r2SCAN+rVV10 run on spinel CuInSnS4 in Imma, No. 74 finished: mass per unit volume = 4.91 g/cm³, decomposition energy (negative if stable) = -27 meV atom⁻¹, atomisation energy per atom = 3.83 eV per atom [experiment: CuInSnS4 (cubic, Fd-3m): density = 4.906 g/cm³ (calculated from X-ray cell)]
r2SCAN+rVV10 run on monoclinic RbTlBr3 in C2/m, No. 12 finished: mass per unit volume = 5.38 g/cm³, decomposition energy (negative if stable) = 88 meV atom⁻¹, atomisation energy per atom = 2.70 eV per atom
r2SCAN meta-GGA run on orthorhombic ReIrSi3 in Pcca, No. 54, spin polarization neglected finished: mass per unit volume = 10.68 g/cm³, atomisation energy per atom = 6.07 eV per atom, total DOS at the Fermi energy = 0.07 per eV per atom
r2SCAN+rVV10 run on Li2Fe5S8 in P2 finished: atomic volume = 19.7 Å3/atom
HSE06 hybrid DFT run on monoclinic TlIr5Se8 in C2/m, No. 12 finished: calculated E_g = 0.77 eV
r2SCAN meta-GGA run on orthorhombic Sc2Pt3Si2 in Pbam, No. 55 finished: atomic volume = 16.0 Å3/atom [experiment: volume = 15.87 Å³/atom (298 K, diffraction)]
r2SCAN meta-GGA run on FeTc3O12 in R-3c finished: maximum local moment m_max = 3.89 μB, μ_0M = 0.00 T, lowest energy among non-FM spin configurations, referenced to FM = -5 meV per magnetic atom
r2SCAN meta-GGA run on trigonal K2Lu2MnO5 in P3m1, No. 156 finished: maximum local moment m_max = 3.91 μB, μ_0M = 0.00 T, lowest energy among non-FM spin configurations, referenced to FM = -183 meV per magnetic atom
r2SCAN meta-GGA run on monoclinic Ba9P4Br6 in C2/m, No. 12 finished: mass per unit volume = 4.06 g/cm³, decomposition energy (negative if stable) = 28 meV atom⁻¹, atomisation energy per atom = 4.03 eV per atom
DFT (PBEsol) run on orthorhombic KClO3 in Pnma, No. 62 finished: calculated direct band gap = 5.52 eV [experiment: KClO3 (P21/m): band gap = 8.0 eV (reflection and photoemission yield spectra)]
r2SCAN+U+rVV10 run on monoclinic Mn(BF4)F2 in P21, No. 4 finished: atomic volume = 11.4 Å3/atom
r2SCAN meta-GGA run on RbLuBeF6 in P21/m finished: ΔE_f = -3.86 eV per atom
r2SCAN meta-GGA run on rhombohedral Dy3In14Mo4S32 in R3m, No. 160 (remark: 4f moments left out; the magnetic order is undecided) finished: net spin moment = 0.02 Bohr magnetons per atom
DFT (PBE) run on monoclinic PrTaO4 in C2/c, No. 15 finished: atomic volume = 13.9 Å3/atom
r2SCAN meta-GGA run on orthorhombic MgAuIn in Pnma, No. 62 finished: mass per unit volume = 9.02 g/cm³, decomposition energy (negative if stable) = 57 meV atom⁻¹, atomisation energy per atom = 2.92 eV per atom, total DOS at the Fermi energy = 0.30 per eV per atom
r2SCAN+U run on LiNiVF7 in C2 finished: decomposition energy (negative if stable) = 14 meV atom⁻¹